DFT results

We ran WC on the (100) surface of Fe5Co3 (I4/mmm) (4.0 Å film) and found that its net magnetic moment μ is 2.41 μ_B/atom.
We ran PBEsol+SOC on Gd1 S2 (P2_1/c) and found that its net magnetic moment μ is 2.32 μ_B/atom.
When a thin film exposing the (100) face of Pd2 Pt2 Sn1 (~9 Å slab cut parallel to {100} of the tetragonal parent structure, with Co occupying the outermost Pd sites) is calculated with vdW-DF-C09, the net magnetic moment μ is 0.30 μ_B/atom.
We ran PBEsol on ErCo2Ge2 (I4/mmm) and found that its net magnetic moment μ is 0.50 μ_B/atom. In experiments on it, the saturation moment per atom is 1.6 μB (in a saturating field, in the basal plane, 1.85 K, SQUID magnetisation isotherm).
We ran r2SCAN on Cl5 F1 Mo1 Na2 (Cm) and found that its net magnetic moment μ is 0.22 μ_B/atom.
When perovskite InCrO3 is calculated with optB88-vdW (remark: not the ground state), the net magnetic moment μ is 0.60 μ_B/atom.
When a Ca1 O4 Pu1(11-20) slab (R-3m) (d_slab = 3.8 Å) is calculated with PBEsol+U, the net magnetic moment μ is 0.33 μ_B/atom.
When a Mn3 Pd7(100) slab (C2/m) (d_slab = 6.8 Å) is calculated with HSE06 (remark: not the ground state), the net magnetic moment μ is 1.53 μ_B/atom.
When rhombohedral NdOF is calculated with HSE06, the net magnetic moment μ is 1.00 μ_B/atom.
We ran PBEsol on the (100) surface of Co3PdNi3 (I4mm) (6.3 Å film) and found that its net magnetic moment μ is 1.10 μ_B/atom.
We ran r2SCAN on a paramontroseite VO2(100) slab (d_slab = 4.6 Å) and found that its net magnetic moment μ is 0.33 μ_B/atom.
When a thin film exposing the (100) face of Co1 Rh2 W1 (thickness ≈ 8 Å, indexed as {0001} in the underlying hexagonal cell, Ir substituted for the outermost Co) is calculated with HSE06, the net magnetic moment μ is 0.29 μ_B/atom.
When La3 Mn4 Sn4 (Immm) is calculated with PBEsol (remark: not the ground state), the net magnetic moment μ is 1.31 μ_B/atom.
We ran r2SCAN on the (11-20) surface of NiF3 (R-3) (9.6 Å film) and found that its net magnetic moment μ is 0.25 μ_B/atom.
When a Fe2 Ga3(0001) slab (P-3m1) (d_slab = 14.6 Å) is calculated with r2SCAN, the net magnetic moment μ is 1.00 μ_B/atom.
When Ti6Ag5Au3 (Amm2) is calculated with SCAN+rVV10, the net magnetic moment μ is 0.08 μ_B/atom.
When a Mn3 P1(100) slab (I-4) (d_slab = 8.8 Å) is calculated with r2SCAN, the net magnetic moment μ is 2.56 μ_B/atom.
We ran HSE06 on a 2D form of Cr1 O6 Pd2 (C2/m) (3-layer-thick film) and found that its net magnetic moment μ is 0.22 μ_B/atom.
When the (010) surface of monoclinic wolframite-type CuWO4 (P2/c) (5.5 Å film) is calculated with r2SCAN (remark: not the ground state), the net magnetic moment μ is 0.17 μ_B/atom.
We ran LDA on a Cu1 Fe1 Pt1(110) slab (Imm2) (d_slab = 8.6 Å) and found that its net magnetic moment μ is 1.07 μ_B/atom.
When Fe3 Pt2 (I4/mmm) is calculated with r2SCAN, the net magnetic moment μ is 2.03 μ_B/atom.
We ran MS-B86bl on Cr2PdTe6 (P-31m) and found that its net magnetic moment μ is 0.59 μ_B/atom.
We ran PBEsol on the (001) surface of Co2PdNi6 (C2/m) (7.1 Å film) and found that its net magnetic moment μ is 0.91 μ_B/atom.
We ran PBEsol on a Co1 Fe3 Ni1(110) slab (P4mm) (d_slab = 5.2 Å) and found that its net magnetic moment μ is 2.13 μ_B/atom.
We ran HSE06 on an Ir1 Ni1(10-10) slab (R-3m) (d_slab = 5.3 Å) and found that its net magnetic moment μ is 0.73 μ_B/atom.
When the (100) surface of BaFe2Se4 (I4/m) (11.5 Å film) is calculated with sX-LDA, the net magnetic moment μ is 1.43 μ_B/atom.
When Co2 Ge1 Si1 V1 (Cmcm) is calculated with r2SCAN, the net magnetic moment μ is 0.58 μ_B/atom.
We ran r2SCAN on a (10-10) film of Mn3Ga (about 9 Å thick) (remark: not the ground state) and found that its net magnetic moment μ is 1.91 μ_B/atom.
We ran HSE06 on Ni1 O3 Se1 (Pnma) (remark: not the ground state) and found that its net magnetic moment μ is 0.40 μ_B/atom.
We ran HSE06 on Ag1 As1 Fe1 O4 (I-4) and found that its net magnetic moment μ is 0.57 μ_B/atom.
When an As1 Mn1 Mo1(110) slab (F-43m) (d_slab = 11.9 Å) is calculated with PBEsol, the net magnetic moment μ is 0.14 μ_B/atom.
When the (100) surface of MnFe2Pt8 (C2/m) (13.3 Å film) is calculated with LDA, the net magnetic moment μ is 1.10 μ_B/atom.